When FeB-type TiSi [Pnma, orthorhombic] is calculated with r2SCAN+D4, the unit cell dimension a is 6.486 Å, the lattice parameter b is 3.623 Å and the length of lattice vector c is 4.977 Å. Measurements on it find a = 6.55, b = 3.64, c = 4.99 Å (published cell of synthetic TiSi, on the paper's own axes).

We ran r2SCAN0 on tetragonal CeC2 [I4/mmm] and found that its cell volume per atom is 16.3 Å³ per atom. When it is measured, the volume is 16.21 Å³/atom (diffraction).

When Bi2Mo3O12 [P21/c] is calculated with optB88-vdW, the heat of formation is -1.99 eV per atom.

We ran vdW-DF3-opt2 on Ta3N5 [Cmcm] and found that its heat of formation is -1.21 eV per atom. Experiment gives it a formation enthalpy of -849.8 kJ/mol, or -1.101 eV/atom (powder, high-temperature oxide melt drop solution calorimetry).

When hcp Dy [P63/mmc] is calculated with PBE, the bulk modulus is 40 GPa. In the lab, it shows a bulk modulus of 38.4 GPa (measurement temperature between 1 and 300 K).

When Ga1 Nd1 O3 [Pnma, orthorhombic] is calculated with optB86b-vdW, the longitudinal sound speed cl is 6.16 km/s, the transverse sound velocity vt is 3.30 km/s and the Debye temperature is 481 K. Experimentally, it has a Debye temperature of 514.2 K (77 K, from elastic constants, ultrasonic elastic constants).

We ran PBE on B1 YS and found that its bulk modulus is 95 GPa. When it is measured, the bulk modulus is 93 GPa.

We ran HSEsol on rutile TiO2 [P42/mnm] (remark: of the electrons alone, at long wavelengths) and found that its refractive index (RI) is 2.46 and its refractive index anisotropy (Δn) is 0.204. Experiment gives TiO2 (P42/mnm) a refractive index of 2.58 (rutile, single crystal, at 633 nm) and a size of the birefringence of 0.287 (rutile, at 589 nm).

We ran HSE06 on I4 Se1 Tl6 [P4/mnc, tetragonal] and found that its calculated band-gap energy is 2.28 eV. In experiments on it, the band gap is 1.86 eV.

When filled skutterudite PrRu4P12 is calculated with vdW-DF2, the bulk modulus is 122 GPa. Measurements on it find a bulk modulus of 207 GPa (filled skutterudite).

We ran BLYP on filled skutterudite CeFe4P12 and found that its unit cell dimension a is 7.958 Å. Experiment gives CeFe4P12 (Im-3) a = 7.792 Å (filled skutterudite, X-ray diffraction).

We ran r2SCAN-L on tetragonal WSi2 [I4/mmm, tetragonal] and found that its heat of formation is -0.19 eV per atom. Measurements on it find a formation enthalpy of -92.885 kJ/mol.

When TiS3 [P21/m] is calculated with LDA, the unit cell dimension a is 4.838 Å, the lattice parameter b is 3.333 Å, the length of lattice vector c is 8.598 Å and the β angle is 97.23 °. In experiments on TiS3 (P21/m), a = 4.973, b = 3.405, c = 8.815 Å (powder XRD at room temperature, on the paper's own axes).

We ran vdW-DF3-opt2 on Co2 Si1 Ti1 [Fm-3m, cubic] and found that its unit cell dimension a is 5.714 Å. When it is measured, a = 5.733 Å (L2_1 Heusler, 300 K).

When PrLuSe3 [Cmcm] is calculated with r2SCANh, the unit cell dimension a is 4.037 Å, the lattice parameter b is 13.115 Å and the length of lattice vector c is 9.955 Å. When it is measured, a = 4.005, b = 12.996, c = 9.865 Å (193 K, diffraction, on the paper's own axes).

When CdCl2-type FeCl2 is calculated with optB86b-vdW (remark: in its own antiferromagnetic order), the magnetization M is 0.00 Bohr magnetons per atom. Measurements on it find a saturation moment per atom of 1.467 μB (single crystal, in a saturating field, 4.2 K, saturation magnetisation above the metamagnetic transition).

When tetragonal scheelite BiVO4 [I41/a] is calculated with rev-vdW-DF2, the heat of formation is -2.11 eV per atom.

When spinel NiCr2O4 [Fd-3m, cubic] is calculated with optB88-vdW, the elastic stiffness coefficient c33 is 200 GPa, the elastic stiffness coefficient c44 is 60.8 GPa and the elastic stiffness coefficient c66 is 60.8 GPa. Experimentally, it has a C44 of 83.5 GPa (spinel).

We ran r2SCAN+rVV10 on orthorhombic GdMnO3 and found that its heat of formation is -3.04 eV per atom.

When Al2 Fe3 Si4 [Cmcm, orthorhombic] is calculated with vdW-DF2, the magnetization M is 0.00 Bohr magnetons per atom.

We ran RPBE on downeyite (SeO2) and found that its cell volume per atom is 20.3 Å³ per atom. As measured, it has a volume of 14.65 Å³/atom (173 K, diffraction).

When Cu2ZnGeSe4 [I-4] is calculated with HSEsol, the heat of formation is -0.50 eV per atom.

We ran PBE on eskolaite (Cr2O3) and found that its highest phonon frequency as q → 0 including the nonanalytic term is 643 cm⁻¹.

When NdVO4 [I41/amd] is calculated with r2SCAN+D4 (remark: without LO-TO splitting), the highest Γ-point phonon frequency is 903 cm⁻¹. In experiments on NdVO4 (I41/amd), the highest zone-centre phonon is 871 cm⁻¹ (Raman).

When AgAsSe2 [R-3m] is calculated with HSE06+D3, the calculated smallest direct gap is 1.23 eV. In the lab, AgAsSe2 (rocksalt (B1), Fm-3m) shows a band gap of 0.9 eV.

We ran optB88-vdW on AlB2-type MnB2 and found that its longitudinal sound speed cl is 8.89 km/s, its transverse sound velocity vt is 5.33 km/s and its Debye temperature is 875 K. Experiment gives it a Debye temperature of 630 K (calorimetric, low temperature, acoustic modes only convention, low-temperature heat capacity).

We ran PBEsol on Cu1 La1 O1 S1 [P4/nmm, tetragonal] and found that its cell volume per atom is 16.2 Å³ per atom. As measured, it has a volume of 17.00 Å³/atom (diffraction).

We ran r2SCAN0 on rock-salt CrN [Fm-3m, cubic] and found that its unit cell dimension a is 4.146 Å. Experiment gives it a = 4.14 Å (fcc metal lattice, 298 K).

When dolomite CaMg(CO3)2 [R-3, rhombohedral] is calculated with PBE0, the elastic stiffness coefficient c33 is 114 GPa, the elastic stiffness coefficient c44 is 40.7 GPa and the elastic stiffness coefficient c66 is 68.3 GPa. Experiment gives CaMg(CO3)2 (R-3) a C33 of 115 GPa (Brillouin scattering) and a C44 of 39.8 GPa (ultrasonic).

We ran r2SCAN+D3 on CdI2-type MgI2 and found that its cell volume per atom is 34.4 Å³ per atom. Experiment gives MgI2 (P-3m1) a volume of 34.18 Å³/atom (150 K, diffraction).

When chalcopyrite ZnSnAs2 (on the r2SCAN+rVV10 structure) is calculated with HSE06, the calculated band-gap energy is 0.74 eV. Experimentally, it has a band gap of 0.67 eV.

We ran HSE06 on C1 Cr2 Ga1 [P63/mmc, hexagonal] (remark: in its own antiferromagnetic order) and found that its magnetization M is 0.00 Bohr magnetons per atom.